First-principles data

r2SCAN meta-GGA predicts that Ti2CrN3 (P-3m1) has a mean density of states in a window of roughly ±0.2 eV centred on EF of 0.406 states/eV per atom, a spin polarization near the Fermi level of 3.75 % and a largest single-site spin moment (m_max) of 2.599 μB. DFT (PBEsol) gives SnGeSb2Te5 (Cm) (+2% biaxial strain in the (010) plane) a largest Te–ligand distance in the first coordination shell of 3.396 Å and a strain along the (010) plane normal of -0.089 %. HSE06@PBE gives LiAg₃Cl₄ (C2/m) (under biaxial strain of +1.5% in the (001) plane) a calculated VBM–CBM gap of 2.88 eV. AM05 predicts that aluminum nitride (AlN) has a compression modulus of 201 GPa. In experiments on it, the bulk modulus is 207.9 GPa (hexagonal). DFT (PBE) predicts that Ba₂HfPbO₆ (P4/mmm) (remark: doubtful: it includes the strain energy of another functional's geometry) has a heat of formation of -2.47 eV/atom. DFT (PBE) gives ordered Mg₀.₅Zn₀.₅S₀.₅Se₀.₅ (P3m1) a unit-cell edge length a of 4.054 Å, a cell parameter along the c axis of 6.580 Å, a density of 3.559 g/cc and an average nearest-neighbor distance of 2.419 Å. DFT (PBE) gives Sr2HfPbO6 (P4/mmm) (remark: doubtful) a harmonic average of the effective mass of holes over crystal directions of 0.589 m_0. MACE-MPA-0 (machine-learned potential) gives Ba₂AgSb (Fm3̄m) (under biaxial strain of -1% in the (110) plane) an E_strained − E_unstrained of 1.215 meV/atom and a mean in-plane stress σ∥ (positive = tensile) of -0.525 GPa. PBE+SOC gives CaAgGaSb2 (P3m1) a mean density of states in a window of roughly ±0.2 eV centred on EF of 0.285 states/eV per atom. PET-OMAD-S (machine-learned potential) predicts that Ta3Sn (Pm-3n) has an atomic volume of 18.1 Å3/atom. Measurements on it find a volume of 18.36 Å³/atom (diffraction). DFT (PBEsol) gives ordered ScGa₀.₅Al₀.₅O₃ (Cm) (under biaxial strain of +1.2% in the (100) plane) (remark: doubtful) a harmonic average of the effective mass of holes over crystal directions of 2.721 m_0. DFT (PBEsol) predicts that SrAl₂HfO₆ (I4̄2m) has a harmonic average of the effective mass of holes over crystal directions of 0.969 m_0. EAM (force field) gives Fe₃Co₃Pt₂ (Pmmm) (remark: without LO-TO splitting) a highest-frequency Γ mode without LO–TO splitting of 275 cm^-1. RPBE gives Li₃PSeS₃ (Ama2) (remark: doubtful: it includes the strain energy of another functional's geometry) a heat of formation of -0.84 eV/atom. DFT (PBE) predicts that Fe2Pt3Ni3 (Cmmm) (at 5 GPa) has a mean density of states in a window of roughly ±0.2 eV centred on EF of 0.830 states/eV per atom, a spin polarization near the Fermi level of -55.21 % and a largest single-site spin moment (m_max) of 3.078 μB. r2SCAN meta-GGA predicts that cubic lanthanum aluminate (Pm3̄m) has a polycrystalline shear modulus in the Voigt-Reuss-Hill approximation of 140.4 GPa, a Young's modulus (Voigt–Reuss–Hill average) of 345.5 GPa, an elastic stiffness constant C11 of 352.6 GPa, an elastic stiffness constant C12 of 143.8 GPa and an elastic stiffness constant C44 of 171.2 GPa. MACE-MPA-0 (machine-learned potential) predicts that AgCd (Pm3̄m) (remark: without LO-TO splitting) has a highest-frequency Γ mode without LO–TO splitting of 121 cm^-1. HSE06@PBE gives a two-dimensional (2D) nanosheet of SnMgO₂ (biaxially strained in plane by +2%) (remark: doubtful: the k-points may have missed a band edge, or a crossing of bands) a VBM depth below vacuum of 5.76 eV. SevenNet-l3i5 (machine-learned potential) predicts that BaSnZr₂O₆ (Pmm2) (remark: without LO-TO splitting) has a highest-frequency Γ mode without LO–TO splitting of 654 cm^-1. PET-OMat-S (machine-learned potential) predicts that YHg (Pm3̄m) (under biaxial strain of -2% in the (001) plane) has an E_strained − E_unstrained of 4.634 meV/atom and a mean in-plane stress σ∥ (positive = tensile) of -1.356 GPa. PET-MAD-S 1.6 (machine-learned potential) gives Hf2MoN3 (P-3m1) a compression modulus of 244 GPa. rev-vdW-DF2 gives HgTe (P3221) (at 1 GPa) a frequency of the lowest Γ-point optical mode (negative values denote imaginary frequencies) of 24.56 cm^-1. PBE+D3(BJ) gives CdSnO₂ (P2₁/m) (9 GPa) a unit-cell edge length a of 5.008 Å, a b-axis length of 3.310 Å, a cell parameter along the c axis of 7.377 Å, a density of 7.190 g/cc, an average nearest-neighbor distance of 2.099 Å and a d_min(Cd–first shell) of 2.222 Å. PW91 gives B2 PtAl (Pm3̄m) an atomic volume of 14.8 Å3/atom. r2SCAN meta-GGA predicts that AlNO4 (P3121) has a CBM effective mass of 0.58 m_0. r2SCAN meta-GGA gives TaW3Mo2 (Amm2) (+6.75% shear strain between [100] and [001]) an average nearest-neighbor distance of 2.652 Å, a d_min(W–first shell) of 2.640 Å and a largest W–ligand distance in the first coordination shell of 3.211 Å. DFT (PBEsol) predicts that MoVN₂ (P4/mmm) (10 GPa) has a volume strain εV of -2.649 %. DFT (PBE) predicts that LuInAl₂As₄ (P4/mmm) (at the lattice parameters of ScInAl₂As₄) has a mean density of states in a window of roughly ±0.2 eV centred on EF of 0.305 states/eV per atom. rev-vdW-DF2 predicts that GeSSe (P3m1) has a polycrystalline shear modulus in the Voigt-Reuss-Hill approximation of 20.30 GPa, a Young's modulus (Voigt–Reuss–Hill average) of 51.86 GPa, an elastic stiffness constant C11 of 118.6 GPa, an elastic stiffness constant C12 of 40.92 GPa, an elastic stiffness constant C13 of 19.18 GPa and an elastic stiffness constant C33 of 32.34 GPa. r2SCAN meta-GGA gives ordered Ga₀.₇₅Al₀.₂₅Sb₀.₅As₀.₅ (Pmm2) (under biaxial strain of +3% in the (100) plane) an E_strained − E_unstrained of 18.58 meV/atom and a mean in-plane stress σ∥ (positive = tensile) of 3.778 GPa. optB88-vdW predicts that Hf₃Ta₂WN₆ (P6̄) (uniaxially strained by +3.6% along [11̄00]) has a mean density of states in a window of roughly ±0.4 eV centred on EF of 0.237 states/eV per atom. MACE-MPA-0 (machine-learned potential) gives Ti₂CN (R3̄m) a heat of formation of -1.35 eV/atom.